Calculated properties

According to HSE06, a (110) film of InSb (about 14 Å thick) has an ionization potential of 4.9 eV.

According to PBEsol, B2 MgPd (remark: doubtful) has a mean Fermi velocity of 8.235 10⁵ m/s.

At the PBEsol level, LiScBiNbO₆ (Pm, No. 6) shows a mean distance from Bi to its 5 nearest neighbours of 2.389 Å and a mean distance from Sc to its 5 nearest neighbours of 2.050 Å.

At the HSEsol level, ScGaAlN3 (P3m1) shows a computed smallest direct gap of 3.257 eV.

According to r2SCAN, a (001) slab of rhodium dioxide (P4₂/mnm, No. 136) (film 7.7 angstroms in thickness) (remark: doubtful: it includes the strain energy of another functional's geometry) has a surface energy of 2.3 J/m2.

According to LDA, an isolated sheet of Zr₂Sn₂SSe₇ (Cm, No. 8) (2 layers thick) has a density of states within about 0.2 eV of the Fermi level of 0.232 states/eV per atom.

According to PBE+D3(BJ), Se(S)[0] in ordered HfS₀.₅Se₁.₅ (P3m1, No. 156) (-2% biaxial strain in the (0001) plane, 24-atom supercell) has a mean outward shift of the defect site's first shell of neighbours of 0.027 Å and a largest shift of a host atom of 0.034 Å.

According to PBEsol, InGa₂AlAs₂N₂ (Cm, No. 8) has a volume of 17 Å³/atom.

At the LDA level, Ge substituting for Ga in chalcopyrite LiGaTe2 (I-42d) (1 in 10) (remark: doubtful: it includes the strain energy of another functional's geometry) shows a substitution energy of 1.4 eV.

According to SCAN, Cd substituting for In (site 1 of 2) in In2AlGaS6 (R3) (1 in 6) (remark: doubtful) has a net spin moment of the cell of 0.986 μB.

At the HSE06 level, Cl(O) (next to 2 Cr and 2 Mn) in Mn₂CrO₄ (manganese chromium oxide) (C2/c, No. 15) (substitution level 1/16) shows a computed widest gap near the Fermi level of 1.492 eV, a computed gap between filled and empty levels of 1.492 eV, a net spin moment of the cell of 9 μB and a largest spin moment on one atom of 4.545 μB.

According to PBE, HfN (P63/mmc) has a volume of 12 Å³/atom. In the lab, HfN (Fm-3m) shows a volume of 11.53 Å³/atom (diffraction).

At the PET-OMat-S (machine-learned potential) level, Ru(Fe) in C15 LuFe₂ (Fd3̄m, No. 227) (substitution level 1/16) shows a substitution energy of -0.5 eV.

At the LDA level, a (112̄0) slab of ilmenite-type zinc metagermanate (film 5.0 angstroms in thickness) shows an electron affinity of 5.4 eV.

At the PET-OMAD-S (machine-learned potential) level, Ti(Ta)[0] in intermetallic TiTaRu₂ (P4/mmm, No. 123) (supercell size: 32 atoms, reference: pure elements) shows a formation energy of -0.9 eV.

According to PBEsol, a (110) slab of nickel (film 6.2 angstroms in thickness) has a computed band gap of 0.0 eV. In the lab, bulk Ni (Fm-3m) shows a band gap of 0 eV (a metal, no gap).

According to SevenNet-l3i5 (machine-learned potential), a (112̄0) slab of In₃P₂As (P3m1, No. 156) (film 8.4 angstroms in thickness) has a surface energy of 0.5 J/m2.

According to PBEsol, PdIr3Co6 (Pm) has a density of states within about 0.4 eV of the Fermi level of 1.282 states/eV per atom, a spin polarisation near the Fermi level of -28.33 %, a largest spin moment on one atom of 1.798 μB and an energy of mixing from Ir2Co3 and Pd2Co3 in the R-3m structure of 17.81 meV/atom.

At the PET-OMat-S (machine-learned potential) level, a neutral Ni-on-Co antisite in CoNiSi4 (P4/mmm) (24-atom cell, from the pure elements) shows a formation energy of 0.4 eV.

According to PET-MAD-S 1.6 (machine-learned potential), Seᵢ[0] in orthorhombic copper diselenide (selenium-rich, 24 atoms/cell) has a formation energy of 2.4 eV.

At the LDA level, O(N) (site 5 of 6) in GaAl₂N₃ (gallium aluminum nitride) (P3m1, No. 156) (substitution level 1/24) (remark: doubtful: it includes the strain energy of another functional's geometry) shows a substitution energy of 0.1 eV.

According to MACE-MPA-0+D3(BJ) (machine-learned potential), CdInGaO4 (Imma) has a volume of 13 Å³/atom.

According to PBE+D3(BJ), a neutral Ta vacancy in TaMoS2Se2 (P3m1) (24-atom cell) has a mean outward shift of the defect site's first shell of neighbours of 0.028 Å and a largest shift of a host atom of 0.139 Å.

At the PBE level, Y₂In₂AlGa₃O₁₂ (R3, No. 146) shows an electron effective mass of 0.30 m_e.

According to MACE-MPA-0 (machine-learned potential), Mg2SiGeO6 (Cm) has a volume of 10 Å³/atom.

According to PBEsol, a (100) slab of tetragonal zirconia (film 7.2 angstroms in thickness) (remark: doubtful: the cells may differ in a second way, such as a distortion that only some of them made, so their differences needn't come from the stated change) has an electron affinity of 2.5 eV. Experimentally, ZrO2 (phase not stated) has an electron affinity of 2.5 eV.

According to PBEsol, a (112̄0) slab of copper indium diselenide (R3m, No. 160) (film 6.1 angstroms in thickness) has a surface energy of 0.4 J/m2.

According to PBEsol+D3(BJ), an isolated sheet of InGaSSe (R3m, No. 160) (2 layers thick) (remark: doubtful) has an ionization potential of 5.5 eV.

At the MS2 level, SrGa2H2 (P-3m1) shows a density of states within about 0.2 eV of the Fermi level of 0.049 states/eV per atom.

At the PBE+D3(BJ) level, a sheet of HfZrS4 (C2/m) (1 layer) shows a cleavage energy of 0.4 J/m2.

At the HSE06@PBE level, a (112̄0) slab of PbCdSSe (P3m1, No. 156) (film 4.1 angstroms in thickness) shows an ionization potential of 5.6 eV.

According to PBEsol, lead scandium niobate (Amm2, No. 38) has a lattice constant a of 8.030 Å, a lattice constant b of 5.792 Å and a lattice constant c of 5.894 Å.